Formula & Symmetry & Method & Result & experiment \\
\hline
Na2Ni3S4 & Fddd, #70 & r2SCAN & electronic permittivity 8.08; lowest optical vibration 36 cm⁻¹; highest vibration at Γ, with the longitudinal shift 388 cm⁻¹; frequency of Na in step with its own copies 108 cm⁻¹ & - \\
rhombohedral silver bismuth diselenide & - & r2SCAN & electronic permittivity 18.68; lowest optical vibration at Γ 62 cm⁻¹; top vibration frequency 160 cm⁻¹ & - \\
ClO4Ta & C2, #5 & r2SCAN & electronic permittivity 4.02 & - \\
P2S6Sn & C2, #5 & r2SCAN & electronic permittivity 6.05 & P2S6Sn (R3): electronic permittivity = 6.645 (single crystal, in the basal plane, constant term A) \\